We ran MS-PBEl on Ti2Co3Ga (P-3m1) and found that its net magnetization is 0.33 Bohr magnetons per atom.
We ran TM on Co$_2$Mn$_4$Pd$_3$ (C2/m) and found that its net magnetization is 1.92 Bohr magnetons per atom.
When CrHf$_2$N$_5$TiW (Imm2) is calculated with DFT (PBEsol), the net magnetization is 0.18 Bohr magnetons per atom.
We ran DFT (PBEsol) on Ag$_2$AlTi (P4/mmm) and found that its net magnetization is 0.22 Bohr magnetons per atom.
When Co$_2$Nb (Cmcm) is calculated with r2SCAN meta-GGA, the net magnetization is 1.27 Bohr magnetons per atom.
When the (100) Fe$_3$Ni$_2$Pt surface (Cmmm) (t$_{film}$ = 5.4 Å) is calculated with DFT-LDA, the net magnetization is 1.72 Bohr magnetons per atom.
When the U₂N₂Te (101) surface (#139) (7.3 Å thick film) is calculated with DFT-LDA, the net magnetization is 0.80 Bohr magnetons per atom.
When Al$_4$Co$_3$Pt (Im-3m) is calculated with HSE06 hybrid DFT, the net magnetization is 0.42 Bohr magnetons per atom.
We ran HSE06 hybrid DFT on L12-ordered Fe$_3$Pd and found that its net magnetization is 2.38 Bohr magnetons per atom.
When the (10-10) surface of Fe2Co2PtNi (P-3m1) (7.0 Å film) is calculated with r2SCAN meta-GGA (remark: doubtful: the cells may differ in a second way, such as a distortion that only some of them made, so their differences needn't come from the stated change), the net magnetization is 1.76 Bohr magnetons per atom.
We ran r2SCAN meta-GGA on DyAu2Al2 (P4/nmm) and found that its net magnetization is 0.94 Bohr magnetons per atom.
We ran vdW-DF2 on CeGa$_2$ (P6/mmm) and found that its net magnetization is 0.26 Bohr magnetons per atom. As measured, CeGa2 (P6/mmm) has a saturation moment per atom of 0.4667 μB.
When Ag$_4$CoSc$_5$ (P4/mmm) is calculated with DFT-LDA, the net magnetization is 0.00 Bohr magnetons per atom.
When the (10-10) surface of Hf2Fe3Sn (P63/mmc) (4.4 Å film) is calculated with DFT (PBEsol), the net magnetization is 0.73 Bohr magnetons per atom.
We ran LDA+SOC on the (100) surface of Mn5Co (Cmmm) (3.5 Å film) and found that its net magnetization is 2.92 Bohr magnetons per atom.
We ran BLYP on the (11-20) AlCoLa$_2$O$_6$ surface (R-3) (t$_{film}$ = 5.4 Å) and found that its net magnetization is 0.20 Bohr magnetons per atom.
We ran r2SCAN meta-GGA on a (100)-oriented film of RhSrZn (film thickness ~9 Å, plane indexed on the ordered lattice, Ru replacing the outermost Rh atoms) and found that its net magnetization is 0.18 Bohr magnetons per atom.
When a (001)-oriented film of CoFeNi (film thickness ~11 Å, plane indexed on the ordered lattice, Mn replacing the outermost Fe atoms) is calculated with r2SCAN meta-GGA, the net magnetization is 1.87 Bohr magnetons per atom.
We ran BEEF-vdW on the (001) CoFe$_6$ surface (I4/mmm) (t$_{film}$ = 9.8 Å) and found that its net magnetization is 2.52 Bohr magnetons per atom.
When Ag2FeSnS4 (Pmn21) is calculated with TM (remark: not the ground state), the net magnetization is 0.50 Bohr magnetons per atom.
We ran HSE06 hybrid DFT on the (110) surface of Mg2Sc2Co (I4/mmm) (8.8 Å film) and found that its net magnetization is 0.06 Bohr magnetons per atom.
We ran DFT (PBEsol) on CoRh$_2$Ru (R-3m) and found that its net magnetization is 0.46 Bohr magnetons per atom.
When Cr$_2$MnO$_8$W (Cmmm) is calculated with HSE06 hybrid DFT, the net magnetization is 0.75 Bohr magnetons per atom.
When Nb$_2$O$_6$S$_2$TiV (Amm2) is calculated with r2SCAN meta-GGA, the net magnetization is 0.17 Bohr magnetons per atom.